Calculated properties

compound	space group	method	result	experimental value
Cu2SnS3	No. 44	hybrid DFT (HSE06)	computed min. direct gap 0.51 eV	-
FePO4	C222	DFT (r2SCAN)	computed min. direct gap 2.54 eV	-
ReTe2Cl12	No. 2	r2SCAN+rVV10	computed min. direct gap 1.64 eV	-
NbIBr3	No. 8	hybrid DFT (HSE06)	computed min. direct gap 0.97 eV	-
MnAlO3	No. 2	r2SCAN+U	computed min. direct gap 1.96 eV	-
Lu2MnO4	No. 227	r2SCAN+U	computed min. direct gap 3.46 eV	-
CsCo2F7	No. 26	r2SCAN+U	computed min. direct gap 2.50 eV	-
BeO	No. 216	r2SCANh	computed min. direct gap 9.52 eV; density 3.06 g/cm3; formation energy with respect to competing phases 8 meV atom⁻¹	BeO (P63mc): band gap = 10.6 eV; BeO (alpha, hexagonal, P63mc): density = 3 g/cm³
Cu2Mn2GeTe4	No. 42	DFT (r2SCAN)	computed min. direct gap 1.11 eV	-
Pb2Pd(SeO3)2Cl2	No. 14	DFT (r2SCAN)	computed min. direct gap 2.06 eV	-
Rb2NaMnCl6	No. 14	PBE+U	computed min. direct gap 0.36 eV	-
NiO	No. 225	r2SCANh	computed min. direct gap 4.38 eV; density 6.88 g/cm3	density = 6.8 g/cm³ (NaCl type, pycnometry); NiO (R-3m): band gap = 4.0 eV (powder, O K-edge x-ray emission and absorption)
LiAgAl2Te4	No. 121	hybrid DFT (HSE06)	computed min. direct gap 2.02 eV	-
CsNaCdTe2	No. 156	HSEsol	computed min. direct gap 1.39 eV; density 4.70 g/cm3; formation energy with respect to competing phases 44 meV atom⁻¹	-
Cs3As	No. 225	hybrid DFT (HSE06)	computed min. direct gap 1.77 eV	-
Mg3AlN3	No. 160	hybrid DFT (HSE06)	computed min. direct gap 3.20 eV	-